Crystal & Symmetry & System & Theory & Remark & Result & lab value \\
\hline
RbYS₂ & R3̄m, No. 166 & - & WC & - & G_H 29.17 GPa; Young's modulus (Voigt–Reuss–Hill average) 72.33 GPa; C11 91.67 GPa; C12 24.87 GPa; C13 25.32 GPa & - \\
MgAg₂In & Fm3̄m, No. 225 & - & PET-OMAD-S (machine-learned potential) & - & G_H 16.07 GPa; Young's modulus (Voigt–Reuss–Hill average) 45.03 GPa; C11 77.52 GPa; C12 74.55 GPa; C44 46.70 GPa; Poisson's ratio from the Hill-averaged bulk and shear moduli 0.401 & - \\
L12 Pd₃Sn & Pm3̄m, No. 221 & - & PBEsol & - & G_H 67.55 GPa; Young's modulus (Voigt–Reuss–Hill average) 180.0 GPa; C11 246.1 GPa; C12 145.8 GPa; C44 82.45 GPa; Poisson's ratio from the Hill-averaged bulk and shear moduli 0.333 & - \\
BAlN₂ & P4̄m2, No. 115 & - & PBEsol & - & G_H 178.4 GPa; Young's modulus (Voigt–Reuss–Hill average) 437.9 GPa; C11 563.0 GPa; C12 42.94 GPa; C13 172.4 GPa & - \\
cubic dilithium sulfide & - & at a pressure of 5 GPa & PBEsol & - & G_H 38.54 GPa; Young's modulus (Voigt–Reuss–Hill average) 95.40 GPa; C11 107.0 GPa; C12 37.43 GPa; C44 41.25 GPa & - \\
calcium dichloride & Fm3̄m, No. 225 & - & PBE+D3(BJ) & - & G_H 14.60 GPa; Young's modulus (Voigt–Reuss–Hill average) 39.32 GPa; C11 94.68 GPa; C12 16.82 GPa; C44 6.49 GPa & - \\
BeZnS₂ & P3m1, No. 156 & - & PET-OMAD-S (machine-learned potential) & - & G_H 45.81 GPa; Young's modulus (Voigt–Reuss–Hill average) 116.4 GPa; C11 143.4 GPa; C12 57.90 GPa; C13 42.88 GPa; C33 188.9 GPa & - \\
SrCd₂As₂ & P3̄m1, No. 164 & - & PET-OMAD-S (machine-learned potential) & - & G_H 28.46 GPa; Young's modulus (Voigt–Reuss–Hill average) 72.11 GPa; C11 100.7 GPa; C12 35.02 GPa; C13 29.90 GPa; C33 77.50 GPa & - \\
hexagonal trirubidium antimonide & - & - & PBEsol & - & G_H 5.31 GPa; Young's modulus (Voigt–Reuss–Hill average) 13.74 GPa; C11 20.18 GPa; C12 10.41 GPa; C13 3.62 GPa; C33 24.71 GPa & - \\
rock-salt scandium monophosphide & Fm3̄m, No. 225 & - & PBEsol & - & G_H 66.74 GPa; Young's modulus (Voigt–Reuss–Hill average) 165.0 GPa; C11 240.4 GPa; C12 36.12 GPa; C44 49.87 GPa; frequency of the highest optical mode at Γ in the computed cell 331.5 cm^-1 & - \\
TiSiSe & P4/nmm & - & PET-OMAD-S (machine-learned potential) & - & G_H 78.42 GPa; Young's modulus (Voigt–Reuss–Hill average) 192.4 GPa; C11 219.0 GPa; C12 94.56 GPa; C13 74.81 GPa; C33 152.2 GPa & - \\
rock-salt barium monotelluride & - & - & PBEsol & - & G_H 17.84 GPa; Young's modulus (Voigt–Reuss–Hill average) 45.16 GPa; C11 78.39 GPa; C12 8.99 GPa; C44 11.04 GPa & - \\
TiWMoAl & F-43m & - & SevenNet-l3i5 (machine-learned potential) & - & G_H 43.11 GPa; Young's modulus (Voigt–Reuss–Hill average) 120.1 GPa; C11 218.9 GPa; C12 172.4 GPa; C44 65.12 GPa; Poisson's ratio from the Hill-averaged bulk and shear moduli 0.393 & - \\
columbium & - & - & PBEsol & doubtful & G_H 31.66 GPa; Young's modulus (Voigt–Reuss–Hill average) 89.82 GPa; Poisson's ratio from the Hill-averaged bulk and shear moduli 0.418; longitudinal sound speed in the polycrystalline material 5.061 km s⁻¹; polycrystalline transverse sound velocity 1.896 km s⁻¹; Debye temperature from elastic constants 246.7 K & shear modulus = 37.5 GPa (bcc), Young's modulus = 104.9 GPa (bcc), Poisson's ratio = 0.39 (298 K), longitudinal speed of sound = 5.07 km/s, transverse speed of sound = 2092 m/s (293 K), Debye temperature = 276 K (calorimetric, low-temperature limit) \\
Ba₂RuTaO₆ & Fm3̄m, No. 225 & - & MACE-MPA-0 (machine-learned potential) & - & G_H 69.13 GPa; Young's modulus (Voigt–Reuss–Hill average) 181.6 GPa; Poisson's ratio from the Hill-averaged bulk and shear moduli 0.314; longitudinal sound speed in the polycrystalline material 5.700 km s⁻¹; polycrystalline transverse sound velocity 2.970 km s⁻¹; Debye temperature from elastic constants 412.2 K & - \\
w-boron nitride & - & - & rev-vdW-DF2 & - & G_H 384.2 GPa; Young's modulus (Voigt–Reuss–Hill average) 859.0 GPa; C11 931.0 GPa; C12 131.9 GPa; C13 56.52 GPa & BN (cubic (c-BN), F-43m): shear modulus = 405 GPa; BN (phase not stated): Young's modulus = 82.7 GPa (ceramic, 294 K, 0 to 5% porosity) \\
indium monophosphide & - & ε_biax = +1.5% in the (111) plane & PBEsol & - & G_H 32.17 GPa; Young's modulus (Voigt–Reuss–Hill average) 82.00 GPa; energy relative to the unstrained structure 4.565 meV atom⁻¹; avg. in-plane stress (+ = tension) 1.956 GPa; Poisson's ratio from the Hill-averaged bulk and shear moduli 0.275 & unstrained InP (F-43m): shear modulus = 34 GPa, Young's modulus = 86 GPa, Poisson's ratio = 0.36 \\
TlBiS2 & R-3m & - & PBEsol & - & G_H 24.71 GPa; Young's modulus (Voigt–Reuss–Hill average) 63.21 GPa; C11 87.29 GPa; C12 26.38 GPa; C13 35.03 GPa & - \\
rock-salt yttrium monosulphide & Fm3̄m, No. 225 & - & PET-OMat-S (machine-learned potential) & - & G_H 27.66 GPa; Young's modulus (Voigt–Reuss–Hill average) 75.44 GPa; C11 216.4 GPa; C12 30.32 GPa; C44 8.33 GPa; Poisson's ratio from the Hill-averaged bulk and shear moduli 0.364 & shear modulus = 48.88 GPa (single crystal, isotropic average of ultrasonic single-crystal elastic constants), Young's modulus = 125.5 GPa (single crystal, isotropic average of ultrasonic single-crystal elastic constants), C11 = 250 GPa, C12 = 20 GPa, C44 = 30 GPa, Poisson's ratio = 0.284 (single crystal, isotropic average of ultrasonic single-crystal elastic constants) \\
HgZn₂S₂Te & P3m1, No. 156 & - & PBEsol & - & G_H 21.95 GPa; Young's modulus (Voigt–Reuss–Hill average) 58.67 GPa; C11 92.53 GPa; C12 44.02 GPa; C13 39.74 GPa; C33 106.6 GPa & - \\
BAlP2 & P3m1 & - & PBEsol & - & G_H 71.82 GPa; Young's modulus (Voigt–Reuss–Hill average) 176.4 GPa; C11 201.1 GPa; C12 49.08 GPa; C13 45.89 GPa & - \\
GaAlN₂ & R3̄m, No. 166 & -0.8% uniaxial strain parallel to [0001] & PBEsol & - & G_H 184.2 GPa; Young's modulus (Voigt–Reuss–Hill average) 445.4 GPa; C11 552.3 GPa; C12 123.1 GPa; C13 87.27 GPa & - \\
zinc-blende CdS & F-43m & - & PBEsol & - & G_H 17.68 GPa; Young's modulus (Voigt–Reuss–Hill average) 48.42 GPa; ΔE relative to the WZ phase 1.49 meV atom⁻¹; Poisson's ratio from the Hill-averaged bulk and shear moduli 0.370; longitudinal sound speed in the polycrystalline material 4.205 km s⁻¹ & CdS (P63mc): shear modulus = 15 GPa, Young's modulus = 41 GPa (polycrystal, 298 K), longitudinal speed of sound = 4.5 km/s (single crystal, 300 K, piezoelectrically active mode); CdS (hexagonal, P63mc): Poisson's ratio = 0.38 (293 K, polycrystal average from single-crystal data) \\
Li2ZnGe & F-43m & - & r²SCAN & - & G_H 46.33 GPa; Young's modulus (Voigt–Reuss–Hill average) 108.2 GPa; C11 91.83 GPa; C12 35.38 GPa; C44 64.57 GPa & - \\